Simulation summary

tetragonal BaSrZrSnO₆ [P4/nmm, No. 129] by rigid-ion Morse (force field) -> shear modulus (VRH average) 98.39 GPa, modulus of elasticity (Hill average) 246.8 GPa, highest Γ-point phonon frequency of the simulation cell 956.4 cm^-1, relative energy vs. F4̄3m ordering 3.158 meV atom⁻¹, Hill-averaged Poisson ratio 0.254, polycrystalline longitudinal sound velocity 6.936 km s⁻¹
AgGaSSe [C2], C2 order by PET-OMAD-S (machine-learned potential) -> shear modulus (VRH average) 18.05 GPa, modulus of elasticity (Hill average) 49.29 GPa, highest Γ-point phonon frequency of the simulation cell 335.8 cm^-1, relative energy vs. I212121 ordering 2.895 meV atom⁻¹, Hill-averaged Poisson ratio 0.365, polycrystalline longitudinal sound velocity 4.006 km s⁻¹
trigonal HfSSe [P3m1, No. 156] by rev-vdW-DF2 -> shear modulus (VRH average) 25.85 GPa, modulus of elasticity (Hill average) 62.66 GPa, elastic stiffness coefficient c11 130.3 GPa, elastic stiffness coefficient c12 25.51 GPa, elastic stiffness coefficient c13 8.49 GPa
Mg3ZnO4 [Pm-3m] by WC -> shear modulus (VRH average) 110.4 GPa, modulus of elasticity (Hill average) 270.9 GPa, elastic stiffness coefficient c11 284.2 GPa, elastic stiffness coefficient c12 105.8 GPa, elastic stiffness coefficient c44 127.3 GPa
cubic LiIn₃ [Pm3̄m, No. 221] by MACE-MPA-0 (machine-learned potential) -> shear modulus (VRH average) 11.70 GPa, modulus of elasticity (Hill average) 31.64 GPa, elastic stiffness coefficient c11 50.47 GPa, elastic stiffness coefficient c12 28.50 GPa, elastic stiffness coefficient c44 12.19 GPa, Hill-averaged Poisson ratio 0.353
rhombohedral Zn₇S₂Se₅ [R3m, No. 160] by SevenNet-l3i5 (machine-learned potential) -> shear modulus (VRH average) 23.41 GPa, modulus of elasticity (Hill average) 62.38 GPa, elastic stiffness coefficient c11 99.69 GPa, elastic stiffness coefficient c12 46.38 GPa, elastic stiffness coefficient c13 39.53 GPa, elastic stiffness coefficient c33 107.9 GPa
cubic magnesium telluride (MgTe) [Fm3̄m, No. 225] by r2SCAN -> shear modulus (VRH average) 33.98 GPa, modulus of elasticity (Hill average) 83.12 GPa, Hill-averaged Poisson ratio 0.223, polycrystalline longitudinal sound velocity 4.460 km s⁻¹, transverse elastic wave velocity in the polycrystal 2.663 km s⁻¹, θD^el 295.0 K
rhombohedral InAlPBi [R3m, No. 160] by MACE-MPA-0 (machine-learned potential) -> shear modulus (VRH average) 17.58 GPa, modulus of elasticity (Hill average) 47.48 GPa, elastic stiffness coefficient c11 81.20 GPa, elastic stiffness coefficient c12 42.62 GPa, elastic stiffness coefficient c13 36.98 GPa, elastic stiffness coefficient c33 80.49 GPa
orthorhombic W₂MoSe₉ [Cmmm, No. 65] by PET-OMAD-S (machine-learned potential) -> shear modulus (VRH average) 24.38 GPa, modulus of elasticity (Hill average) 64.53 GPa
Co2NiAl [P-6m2] by EAM (force field) (remark: doubtful: it relaxed to a cell whose proportions differ from the given one's by over 8%) -> shear modulus (VRH average) 43.79 GPa, modulus of elasticity (Hill average) 117.1 GPa, elastic stiffness coefficient c11 187.0 GPa, elastic stiffness coefficient c12 102.8 GPa, elastic stiffness coefficient c13 74.16 GPa, elastic stiffness coefficient c33 205.2 GPa
ErScC4 [Pmmm] by PET-OMat-S (machine-learned potential) -> shear modulus (VRH average) 91.88 GPa, modulus of elasticity (Hill average) 233.9 GPa, Hill-averaged Poisson ratio 0.273, polycrystalline longitudinal sound velocity 6.365 km s⁻¹, transverse elastic wave velocity in the polycrystal 3.559 km s⁻¹, θD^el 548.8 K
RuIr2NbO8 [Imm2] by SevenNet-l3i5 (machine-learned potential) -> shear modulus (VRH average) 65.39 GPa, modulus of elasticity (Hill average) 179.4 GPa, Hill-averaged Poisson ratio 0.372, polycrystalline longitudinal sound velocity 6.080 km s⁻¹, transverse elastic wave velocity in the polycrystal 2.745 km s⁻¹, θD^el 411.1 K
monoclinic Mg₂GeSiO₆ [Cc, No. 9] by SevenNet-l3i5 (machine-learned potential) -> shear modulus (VRH average) 51.82 GPa, modulus of elasticity (Hill average) 131.7 GPa, Hill-averaged Poisson ratio 0.271, polycrystalline longitudinal sound velocity 6.897 km s⁻¹, transverse elastic wave velocity in the polycrystal 3.865 km s⁻¹, θD^el 563.5 K
hexagonal Li₂MgPb [P6₃/mmc, No. 194] by MACE-MPA-0 (machine-learned potential) -> shear modulus (VRH average) 18.29 GPa, modulus of elasticity (Hill average) 45.27 GPa, elastic stiffness coefficient c11 64.78 GPa, elastic stiffness coefficient c12 26.72 GPa, elastic stiffness coefficient c13 5.16 GPa, elastic stiffness coefficient c33 59.40 GPa
monoclinic PtPd₂NiSi₄ [Pm, No. 6] by SevenNet-l3i5 (machine-learned potential) -> shear modulus (VRH average) 36.57 GPa, modulus of elasticity (Hill average) 101.5 GPa
Hf2Zr2TiN5 [Immm] by PET-OMat-S (machine-learned potential) -> shear modulus (VRH average) 134.2 GPa, modulus of elasticity (Hill average) 339.8 GPa, Hill-averaged Poisson ratio 0.266, polycrystalline longitudinal sound velocity 6.666 km s⁻¹, transverse elastic wave velocity in the polycrystal 3.762 km s⁻¹, θD^el 551.7 K
Fe3CoPt4 [C2/m] by EAM (force field) -> shear modulus (VRH average) 59.39 GPa, modulus of elasticity (Hill average) 163.4 GPa, Hill-averaged Poisson ratio 0.376, polycrystalline longitudinal sound velocity 4.278 km s⁻¹, transverse elastic wave velocity in the polycrystal 1.910 km s⁻¹, θD^el 274.0 K
monoclinic MgSn₄S₃Se₂ [Cm, No. 8] by SevenNet-0 (machine-learned potential) -> shear modulus (VRH average) 18.46 GPa, modulus of elasticity (Hill average) 48.66 GPa, Hill-averaged Poisson ratio 0.318, polycrystalline longitudinal sound velocity 3.723 km s⁻¹, transverse elastic wave velocity in the polycrystal 1.923 km s⁻¹, θD^el 219.0 K
WC-type NbN [P-6m2] by MACE-MPA-0 (machine-learned potential) -> shear modulus (VRH average) 177.5 GPa, modulus of elasticity (Hill average) 465.0 GPa, elastic stiffness coefficient c11 658.6 GPa, elastic stiffness coefficient c12 277.7 GPa, elastic stiffness coefficient c13 252.7 GPa, elastic stiffness coefficient c33 798.4 GPa; vs experiment: NbN (hexagonal epsilon, P63/mmc): shear modulus = 201 GPa (ceramic, 300 K, ultrasonic measurements); NbN (ε, hexagonal, P63/mmc): Young's modulus = 480 GPa
orthorhombic Fe₂PtPd [Pmmm, No. 47] by PET-OMat-S (machine-learned potential) -> shear modulus (VRH average) 83.38 GPa, modulus of elasticity (Hill average) 213.4 GPa, Hill-averaged Poisson ratio 0.280, polycrystalline longitudinal sound velocity 4.699 km s⁻¹, transverse elastic wave velocity in the polycrystal 2.599 km s⁻¹, θD^el 358.6 K
trigonal InAlNSb [P3m1, No. 156] by PET-OMat-S (machine-learned potential) -> shear modulus (VRH average) 18.81 GPa, modulus of elasticity (Hill average) 51.43 GPa, elastic stiffness coefficient c11 86.61 GPa, elastic stiffness coefficient c12 58.38 GPa, elastic stiffness coefficient c13 40.44 GPa, elastic stiffness coefficient c33 131.1 GPa
La2AuCoSb4 [P-4m2] by PET-OMat-S (machine-learned potential) -> shear modulus (VRH average) 29.02 GPa, modulus of elasticity (Hill average) 75.49 GPa, elastic stiffness coefficient c11 104.2 GPa, elastic stiffness coefficient c12 40.62 GPa, elastic stiffness coefficient c13 50.30 GPa, elastic stiffness coefficient c33 79.39 GPa
tetragonal InScN₂ [P4/mmm, No. 123] by LDA -> shear modulus (VRH average) 126.7 GPa, modulus of elasticity (Hill average) 315.9 GPa, elastic stiffness coefficient c11 403.4 GPa, elastic stiffness coefficient c12 93.40 GPa, elastic stiffness coefficient c13 135.7 GPa
orthorhombic osmium diselenide (OsSe₂) [Pnnm, No. 58], cell parameters taken from FeSe₂ by PET-OMat-S+D3(BJ) (machine-learned potential) -> shear modulus (VRH average) 100.6 GPa, modulus of elasticity (Hill average) 271.0 GPa
GaIn2N3 [P3m1] by PET-MAD-S 1.6 (machine-learned potential) -> shear modulus (VRH average) 64.85 GPa, modulus of elasticity (Hill average) 170.2 GPa, elastic stiffness coefficient c11 239.7 GPa, elastic stiffness coefficient c12 110.6 GPa, elastic stiffness coefficient c13 94.56 GPa, elastic stiffness coefficient c33 284.6 GPa
trigonal ZrSi₅C₆ [P3m1, No. 156] by SevenNet-0 (machine-learned potential) (remark: doubtful: the cell is unstable against strain in DFT) -> shear modulus (VRH average) 78.38 GPa, modulus of elasticity (Hill average) 208.4 GPa, elastic stiffness coefficient c11 348.7 GPa, elastic stiffness coefficient c12 133.2 GPa, elastic stiffness coefficient c13 117.0 GPa, elastic stiffness coefficient c33 399.1 GPa
tetragonal In₂Ga₂Al₃Sb₇ [I4̄m2, No. 119] by PET-OMAD-S (machine-learned potential) -> shear modulus (VRH average) 24.44 GPa, modulus of elasticity (Hill average) 62.33 GPa, elastic stiffness coefficient c11 85.33 GPa, elastic stiffness coefficient c12 18.63 GPa, elastic stiffness coefficient c13 35.52 GPa, elastic stiffness coefficient c33 66.51 GPa
cubic HgS₂ [Pa3̄, No. 205] by PET-MAD-S 1.6 (machine-learned potential) (remark: doubtful: the cell is unstable against strain in DFT) -> shear modulus (VRH average) 5.94 GPa, modulus of elasticity (Hill average) 17.14 GPa, elastic stiffness coefficient c11 51.15 GPa, elastic stiffness coefficient c12 49.44 GPa, elastic stiffness coefficient c44 15.93 GPa, Hill-averaged Poisson ratio 0.443
trigonal CaCd₂Sb₂ [P3̄m1, No. 164] by PBE -> shear modulus (VRH average) 19.17 GPa, modulus of elasticity (Hill average) 49.47 GPa, elastic stiffness coefficient c11 72.81 GPa, elastic stiffness coefficient c12 28.51 GPa, elastic stiffness coefficient c13 22.64 GPa, elastic stiffness coefficient c33 62.71 GPa
tetragonal Al₂PN [P4̄m2, No. 115], cell parameters taken from Ga₂PN by MACE-MPA-0 (machine-learned potential) -> shear modulus (VRH average) 46.92 GPa, modulus of elasticity (Hill average) 118.6 GPa, elastic stiffness coefficient c11 126.7 GPa, elastic stiffness coefficient c12 40.51 GPa, elastic stiffness coefficient c13 72.71 GPa, elastic stiffness coefficient c33 141.1 GPa
SrTiO3 [Cmcm], on the lattice of SrHfO3 by PBE -> shear modulus (VRH average) 71.25 GPa, modulus of elasticity (Hill average) 168.2 GPa; vs experiment: unstrained SrTiO3 (Pm-3m): Young's modulus = 285 GPa; unstrained SrTiO3 (perovskite, cubic, Pm-3m): shear modulus = 116.78 GPa (298 K, Hill average of single-crystal constants, ultrasonic pulse)
rhombohedral Ta₃NbC₄ [R3̄m, No. 166] by PET-MAD-S 1.6 (machine-learned potential) -> shear modulus (VRH average) 134.6 GPa, modulus of elasticity (Hill average) 341.1 GPa, elastic stiffness coefficient c11 417.3 GPa, elastic stiffness coefficient c12 130.3 GPa, elastic stiffness coefficient c13 187.1 GPa, elastic stiffness coefficient c33 354.7 GPa